Compound & Space group & System & Method & Remark & Result & lab value \\
\hline
rhombohedral Y3BiO6 & R-3, no. 148 & - & AM05 & doubtful: it includes the strain energy of another functional's geometry & formation energy from the elements -2.90 eV per atom & - \\
Sn3Sc2Se3Te3 & C2/m & - & r2SCAN meta-GGA & - & calculated density 5.617 g/cm³; mean distance to the closest neighbouring atom 2.854 Å; lattice parameter a 13.33 Å; cell length b 5.986 Å; unit-cell parameter c 8.369 Å; lattice angle β of the conventional cell 109.3 deg & - \\
rhombohedral Mg3Ru2In2 & R-3m, no. 166 & - & MACE-MPA-0 (machine-learned potential) & - & C44 39.11 GPa; ν (Hill average) 0.278; isotropic aggregate V_P 4.537 km s⁻¹; isotropic aggregate V_S 2.517 km s⁻¹; Debye characteristic temperature from elastic data 316.1 K & - \\
monoclinic Fe7Pb7F34 & C2/m, no. 12 & - & HSE06 hybrid DFT & not the ground state & lattice parameter a 16.38 Å; cell length b 11.33 Å; unit-cell parameter c 7.794 Å; calculated density 5.860 g/cm³; mean distance to the closest neighbouring atom 2.010 Å; lattice angle β of the conventional cell 103.0 deg & a = 16.375, b = 11.233, c = 7.615 Å (diffraction structure determination, on the paper's own axes) \\
monoclinic BaCaFeN2 & C2/m, no. 12 & - & DFT (PBEsol) & - & electronic DOS in a window of about ±0.2 eV centered on the Fermi energy 0.341 states/eV per atom; electron spin polarization in an energy window around E_F 30.43 %; largest atomic spin magnetic moment 1.289 μB & - \\
rhombohedral MgAl10O16 & R3m, no. 160 & -0.8% uniaxial strain along [1-100] & rigid-ion Morse (force field) & - & E_strained − E_unstrained 0.502 meV/atom; uniaxial normal stress (compression negative) -2.222 GPa & - \\
tetragonal Ta2Mn4GeSi & P4/mmm, no. 123 & on the lattice of V2Mn4GeSi & HSE06 hybrid DFT & - & electronic DOS in a window of about ±0.2 eV centered on the Fermi energy 0.553 states/eV per atom; shear modulus (VRH average) 150.6 GPa; VRH Young's modulus 401.4 GPa; C11 640.4 GPa; C12 285.8 GPa; C13 264.6 GPa & - \\
delta-tungsten mononitride & - & - & DFT-LDA & doubtful: it includes the strain energy of another functional's geometry & structural energy difference relative to the Pnma form 108.3 meV/atom & - \\
monoclinic Pb3Sb2O8 & C2/m, no. 12 & - & GLLB-SC & - & CBM effective mass 0.48 m_e & - \\
Cu3AsS2Se2 & Fmm2 & +2.4% biaxial strain in the (100) plane & HSE06 hybrid DFT & - & calculated band gap 0.00 eV & - \\
rhombohedral IGZO & R3m, no. 160 & - & rVV10 & doubtful: it includes the strain energy of another functional's geometry & formation energy from the elements -1.78 eV per atom & - \\
Ag2CdSnS4 & Ama2 & on the lattice of Ag2ZnSnS4 & PBE0 & - & calculated band gap 1.87 eV & - \\
orthorhombic Bi2MoO6 & Aea2, no. 41 & - & r2SCAN meta-GGA & - & hole effective mass (harmonic mean over directions) 2.592 m_e & - \\
trigonal HfZr3Pb2As2 & P-3m1, no. 164 & P-3m1 order with 17% unlike pairs & HSEsol+SOC & - & calculated band gap 0.00 eV & - \\
monoclinic K2Fe2AlGaH12 & C2, no. 5 & - & r2SCAN meta-GGA & - & CBM effective mass 1.37 m_e & - \\
zirconium triselenide & - & two-dimensional crystal & r2SCAN meta-GGA & - & calculated minimum direct band gap 1.073 eV & - \\
rhombohedral AgCu5 & R32, no. 155 & - & DFT (PBEsol) & - & average volume per atom 12.3 Å3/atom & - \\
orthorhombic BaCaPb4 & Pnma, no. 62 & +4.5% biaxial strain in the (010) plane, other dimensions held & r2SCAN meta-GGA & - & mean distance to the closest neighbouring atom 3.288 Å; minimum first-shell distance around Ca 3.264 Å; first-shell Ca bond distance (max.) 3.984 Å & - \\
tetragonal Ba6CdAu & I4/mmm, no. 139 & - & DFT (PBEsol) & - & electronic DOS in a window of about ±0.2 eV centered on the Fermi energy 1.178 states/eV per atom & - \\
BaYCuTe3 & Cmcm & - & HSE06 hybrid DFT & - & photon energy at which the absorption coefficient reaches 10 μm⁻¹ 2.841 eV; optical reflectance for 589 nm light 26.85 %; refractive index at 589 nm 3.147; extinction coefficient κ (λ = 589 nm) 0.108; refractive index at 193 nm 1.977; extinction coefficient κ (λ = 193 nm) 2.089 & - \\
tetragonal Ag2CuNTe4 & P-42c, no. 112 & - & OFR2 & doubtful: it includes the strain energy of another functional's geometry & formation energy from the elements 0.28 eV per atom & - \\
rhombohedral BaLa2Ir & R-3m, no. 166 & - & r2SCAN+SOC & - & electronic DOS in a window of about ±0.2 eV centered on the Fermi energy 0.894 states/eV per atom & - \\
Co2Si-type distrontium germanide & - & - & r2SCAN meta-GGA & - & CBM effective mass 0.26 m_e & - \\
KHSe & P21/m & - & DFT (PBEsol) & without LO-TO splitting & ω_max(Γ) 2228 cm-1 & - \\